DFT results

We ran DFT (r2SCAN) on WC-type molybdenum mononitride (P$\bar{6}$m2) and found that its mean atomic volume is 10.1 Å3/atom. When MoN (P63mc) is measured, the volume is 10.01 Å³/atom (diffraction).